DFT results

Formula, Space group, Case, Method, Remark, Result, measured
GaAl3N4, "P-43m, no. 215", -, PBEsol, without LO-TO splitting, top zone-centre optical mode 703 cm⁻¹, -
SnGeTiSiO8, "Imm2, no. 44", -, PBEsol, -, conduction-band effective mass 1.41 m_e, -
zinc blende indium arsenide, "F-43m, no. 216", -, HSEsol, -, calculated bandgap 0.37 eV, "band gap 0.36 eV (sphalerite, at Γ)"
GeSnSbCl, "Amm2, no. 38", -, TPSS, -, mean density of states in a window of roughly ±0.2 eV centred on EF 0.444 states/eV per atom; average band velocity magnitude at EF 6.476 10⁵ m/s, -
InAl5P6, "Pmm2, no. 25", -, optB88-vdW, -, calculated direct band gap 1.475 eV, -
RuRh2Co2, "I4/mmm, no. 139", -, PBE, doubtful: it includes the strain energy of another functional's geometry, heat of formation 0.07 eV per atom, -
cadmium diphosphide, "Pa-3, no. 205", -, r2SCAN, -, V/N 21.5 A^3/atom, CdP2 (Pna21): volume 23.07 Å³/atom (diffraction)
BiSbS2I2, "Pmn21, no. 31", "ε_[100] = +0.5%, uniaxial", PBE+D3(BJ), -, lowest optical-branch frequency at the BZ center (negative for an imaginary mode) 28.42 cm⁻¹, -